How well do first-principles methods describe CuCdVO4 (Cmcm)?

Volume. Calculations give 12.54 Å³/atom with r2SCAN+U, 12.44 Å³/atom with r2SCANh, 12.38 Å³/atom with r2SCAN+U+rVV10, 12.31 Å³/atom with r2SCAN+D3(BJ), 12.31 Å³/atom with r2SCAN+rVV10, 12.01 Å³/atom with LDA, 12.3 Å³/atom with PBEsol, 12.71 Å³/atom with r2SCAN-L, 12.47 Å³/atom with r2SCAN, 12.52 Å³/atom with PET-MAD-S 1.6 (machine-learned potential) and 13.19 Å³/atom with PBE+U. Measurements give 12.72 Å³/atom (diffraction).